We ran PBE on monoclinic ordered Ge0.75Si0.25O2 (No. 5) (+3% uniaxial strain along [100], other dimensions held) and found that its calculated band gap is 3.57 eV.
We ran r2SCAN+rVV10 on cubic Ag3Sb (No. 221) and found that its calculated band gap is 0.00 eV. Experiment gives Ag3Sb (phase not stated) a band gap of 0 eV (metallic, no gap).
When Cs2ZrF4Br2 (P4/mmm) (+1% uniaxial strain along [001]) is calculated with SCAN, the calculated band gap is 0.00 eV.
We ran PBE on a sheet of GeBiSbS4 (+3.2% biaxial strain in its plane) and found that its calculated band gap is 0.00 eV.
We ran AM05 on hexagonal MnB2 (No. 191) (+0.75% biaxial strain in the (0001) plane) and found that its calculated band gap is 0.00 eV. Experiment gives unstrained MnB2 (P6/mmm) a band gap of 0 eV (a metal, no gap).
We ran GW (G0W0 from PBE) on tetragonal Ga4SbAs2P (No. 111) and found that its calculated band gap is 0.75 eV.
When cubic Pb3SnO (No. 221) is calculated with optB88-vdW, the calculated band gap is 0.00 eV.
When Cs5LiSe3 (P-62m) (at 2 GPa) is calculated with PBE, the calculated band gap is 1.33 eV.
When hexagonal Ti (No. 191) (-1.6% biaxial strain in the (11-20) plane) is calculated with LDA, the calculated band gap is 0.00 eV. In the lab, unstrained Ti (P63/mmc) shows a band gap of 0 eV (a metal, no gap).
When Sn3C2Ge (P63mc) is calculated with RPBE, the calculated band gap is 0.00 eV.
We ran PBE on orthorhombic Ga2AlInSb4 (No. 25) (+1.5% uniaxial strain along [010]) and found that its calculated band gap is 0.00 eV.
We ran HSEsol on Ga2AlN3 (P3m1) and found that its calculated band gap is 3.39 eV. In the lab, Ga2AlN3 (alloy, P63mc) shows a band gap of 4.09 eV (film, photoluminescence peak).